Within HSE, MgAlH5 (C2/c) is found to have a calculated band gap E$_{g}$ of 3.7 eV.
Within HSE, Li2SnSe3 (Cc) is found to have a calculated band gap E$_{g}$ of 2.2 eV.
Within HSE06+D3, tetragonal Mg$_{2}$Se$_{4}$Sn (I$\bar{4}$, no. 82) is found to have a calculated band gap E$_{g}$ of 2.4 eV.
Within r²SCAN+rVV10, zinc-blende InP (F$\bar{4}$3m, no. 216) is found to have a calculated band gap E$_{g}$ of 1.1 eV. When it is measured, the band gap is 1.34 eV (zinc blende, 300 K).
Within r²SCAN, tetragonal Rh$_{4}$SrTi$_{6}$ (P4/nmm, no. 129) is found to have a calculated band gap E$_{g}$ of 0.0 eV.
ThRhPt (I4/mmm) was studied in r²SCAN, where its calculated band gap E$_{g}$ equals 0.0 eV.
Within r²SCAN, cubic H$_{6}$IrMgNa (F$\bar{4}$3m, no. 216) is found to have a calculated band gap E$_{g}$ of 4.0 eV.
hexagonal AlN$_{2}$Sc (P6$_{3}$mc, no. 186) was studied in HSE, where its calculated band gap E$_{g}$ equals 4.2 eV.
Within r²SCAN, hexagonal GaNi$_{2}$Zr (P6$_{3}$/mmc, no. 194) is found to have a calculated band gap E$_{g}$ of 0.0 eV. In the lab, GaNi2Zr (L2_1 Heusler, Fm-3m) shows a band gap of 0 eV (a metal, no gap).
Within HSE, BCT-OZn is found to have a calculated band gap E$_{g}$ of 2.5 eV. Measurements on OZn (P63mc) find a band gap of 3.37 eV (300 K).
Within HSE, orthorhombic O$_{4}$ScV (Cmcm, no. 63) is found to have a calculated band gap E$_{g}$ of 4.6 eV. Experimentally, O4ScV (I41/amd) has an optical gap of 3.49 eV (77 K, lowest band of the luminescence excitation spectrum).
Within DD-RSH-CAM with spin-orbit coupling, hexagonal IK (P6$_{3}$/mmc, no. 194) is found to have a calculated band gap E$_{g}$ of 6.2 eV. In the lab, IK (Fm-3m) shows a band gap of 6.3 eV (direct).
Within HSE, Ca3Al2P4 (C2/c) is found to have a calculated band gap E$_{g}$ of 1.9 eV.
Within HSE, rhombohedral Ba$_{2}$SeTe (R$\bar{3}$m, no. 166) is found to have a calculated band gap E$_{g}$ of 2.4 eV.
Within GGA-PBE, tetragonal Si$_{2}$W (I4/mmm, no. 139) is found to have a calculated band gap E$_{g}$ of 0.0 eV. In experiments on Si2W (hexagonal, P6222), the band gap is 0.4 eV (film, resistivity vs temperature).
Within HSE, cubic AsSe$_{4}$Tl$_{3}$ (I$\bar{4}$3m, no. 217) is found to have a calculated band gap E$_{g}$ of 1.4 eV.
orthorhombic GaH$_{2}$K (Pnma, no. 62) was studied in HSE, where its calculated band gap E$_{g}$ equals 2.3 eV.
Within HSE, orthorhombic O$_{3}$SrZn$_{2}$ (Immm, no. 71) is found to have a calculated band gap E$_{g}$ of 3.0 eV.
Within HSE, Rb2GeTeO6 (P-31c) is found to have a calculated band gap E$_{g}$ of 4.6 eV.
Within GW (G₀W₀@r²SCAN), monoclinic NiO$_{4}$Pd (P2/c, no. 13) (start: r²SCAN) is found to have a calculated band gap E$_{g}$ of 1.8 eV.
rhombohedral Cl$_{6}$CuIrTl$_{2}$ (R3, no. 146) was studied in r²SCAN+rVV10, where its calculated band gap E$_{g}$ equals 1.6 eV.
orthorhombic HfO$_{8}$Te$_{2}$Zr (Pnc2, no. 30) was studied in HSE, where its calculated band gap E$_{g}$ equals 4.1 eV.
Within r²SCAN+rVV10, trigonal HfS$_{2}$Tl (P3m1, no. 156) is found to have a calculated band gap E$_{g}$ of 0.0 eV.
TiPt3 (C2/m) was studied in r²SCAN, where its calculated band gap E$_{g}$ equals 0.0 eV.